Computed values

Task: estimate the LAK result for indium nitride (F-43m).
Answer: volume per atom 16 Å3/atom
Experimentally, InN (P63mc) has a volume of 15.39 Å³/atom (diffraction).